Simulation summary

InN (space group F-43m, #216), (110) surface plane, 14.3 Å film by DFT-PBE => ionization potential (IP) 5.2 eV
ordered Mg0.6Zn0.4O (space group C2/m, #12), (100) surface plane, 17.3 Å film by HSE06+D4 => ionization potential (IP) 5.4 eV
Pb2SnSe2Te (space group Imm2, #44), (010) surface plane, 6.2 Å film by HSE06@PBE => ionization potential (IP) 4.3 eV
zincblende GaN, (110) surface plane, 7.9 Å film by HSE06@PBE => ionization potential (IP) 6.6 eV [measured: GaN (P63mc): ionisation energy 7.5 eV (p-type; sum of electron affinity and band gap)]
hexagonal CdS, (11-20) surface plane, 8.3 Å film by HSE06@PBE => ionization potential (IP) 6.8 eV [measured: CdS (P63mc): ionisation energy 7.26 eV (photoemission)]
Bi2Te2Se (space group R-3m, #166), 2D sheet, 1 layer by DFT (LDA) => ionization potential (IP) 5.6 eV
hexagonal diamond Sn (space group P63/mmc), (10-10) surface, 8.0 Å film, hydrogen-capped by DFT-PBE => ionization potential (IP) 4.6 eV
M'-LuTaO4, (010) surface plane, 10.8 Å film by DFT (r2SCAN) => ionization potential (IP) 8.0 eV
Sn2CGe (space group R3m), (11-20) surface, 5.9 Å film by revPBE => ionization potential (IP) 4.2 eV
ordered In0.4Ga0.2Al0.4As (space group R3m, #160), (11-20) surface plane, 6.2 Å film by DFT (r2SCAN) => ionization potential (IP) 5.4 eV
CaGeSi (space group R3m, #160), (11-20) surface plane, 3.9 Å film by DFT-PBE (remark: doubtful) => ionization potential (IP) 3.1 eV
zincblende Si0.5Ge0.5, (110) surface plane, 15.7 Å film, hydrogen-capped by DFT (LDA) => ionization potential (IP) 4.5 eV
ordered Ge0.75Si0.25 (space group R3m, #160), (11-20) surface plane, 11.8 Å film, hydrogen-capped by DFT (r2SCAN) => ionization potential (IP) 4.5 eV
ZrSn2S6 (space group C2/m, #12), 2D sheet, 2 layers by PBE+D3(BJ) => ionization potential (IP) 6.6 eV
ordered Mo0.5W0.5Se2 (space group C2/m, #12), 2D sheet, 1 layer by rev-vdW-DF2 => ionization potential (IP) 5.2 eV
Janus SnSSe, 2D sheet, 2 layers by r2SCAN+D3(BJ) (remark: doubtful) => ionization potential (IP) 6.2 eV